Crystal & Space group & System & Method & Remark & Computed band gap [eV] & observed \\
\hline
LaPdNiSb$_{2}$ (1 0 0) surface & P4/nmm & 4.6 Å thick layer & DFT-HSE06 & - & 0.00 & - \\
CdSb2 & P-3m1 & (0001) surface, 21.9 Å film & vdW-DF3-opt1 & - & 0.00 & - \\
MoSSe & R3m & isolated sheet, 1L & LDA (VWN) & - & 1.69 & MoSSe (P3m1): optical gap 1.78 eV (film, 1 layer, 0 K, photoluminescence of the neutral exciton) \\
Bi$_{5}$SbS$_{4}$Te$_{5}$ & Cm & isolated sheet, 2-layer stack & SG4 & - & 0.84 & - \\
ThPbI$_{5}$Br & Cc & - & revM06 & - & 4.72 & - \\
InAl$_{2}$NAs$_{2}$ (0 1 0) surface & Cm & 3.7 Å thick layer & DFT-HSE06 & - & 2.46 & - \\
Ca$_{3}$PtAl$_{3}$Sn$_{2}$ (10$\bar{1}$0) surface & P$\bar{6}$2m & 18.8 Å thick layer & DFT (LDA) & - & 0.00 & - \\
V$_{2}$AgO$_{6}$ (1 0 0) surface & P$\bar{1}$ & 13.8 Å thick layer & DFT-PBEsol & - & 0.00 & - \\
MgHg$_{2}$S$_{3}$ (0 1 0) surface & Imm2 & 6.1 Å thick layer & HISS & - & 2.89 & - \\
FeCo$_{2}$Ni & P4mm & - & DFT-HSE06 & - & 0.00 & - \\
HMnCl3 & P-1 & - & DFT-HSE06 & not the ground state & 4.54 & - \\
hexagonal BaBr2 & P-62m & (10-10) surface, 14.6 Å film & DFT-r2SCAN & - & 4.57 & - \\
Pb2HgO2Cl2 & C2/m & (110) surface, 11.0 Å film & DFT-r2SCAN & - & 2.88 & - \\
AcCdPO & P4/nmm & - & DFT-PBEsol & - & 1.14 & - \\
YGaSe$_{2}$ (11$\bar{2}$0) surface & R$\bar{3}$m & 6.0 Å thick layer & DFT-PBEsol & doubtful: the gap is so narrow that the bands may be crossed or inverted & 0.14 & - \\
Hf$_{2}$N$_{2}$O (0 1 0) surface & P2$_{1}$/m & 5.1 Å thick layer & DFT (LDA) & - & 1.10 & - \\
β-Nb$_{2}$C (11$\bar{2}$0) surface & - & 10.8 Å thick layer & DFT-HSE06 & - & 0.00 & bulk NbC0.5 (alloy, orthorhombic): band gap 0 eV (a metal, no gap) \\
BaVSn$_{2}$F$_{8}$ & P$\bar{1}$ & - & DFT-HSE06 & - & 1.88 & - \\
wolframite-type iron(II) molybdate(110) & P2/c & film thickness 3.6 Å & DFT-HSE06 & doubtful & 1.61 & - \\
Cu$_{4}$Zr$_{2}$TeS$_{5}$ & Cm & - & DFT-HSE06 & - & 0.79 & - \\
YGe$_{2}$NbO$_{6}$ (0 1 0) surface & Amm2 & 12.4 Å thick layer & r2SCAN+D3(BJ)-ATM & - & 3.20 & - \\
SrCu$_{2}$Se$_{2}$ (11$\bar{2}$0) surface & P$\bar{3}$m1 & 6.2 Å thick layer & HISS & - & 2.26 & - \\
CrTi$_{2}$MoN$_{4}$ & P3m1 & - & HISS & - & 0.00 & - \\
BaYCo$_{4}$P$_{4}$ (1 0 1) surface & P4/mmm & 3.5 Å thick layer & PBEsol+SOC & - & 0.00 & - \\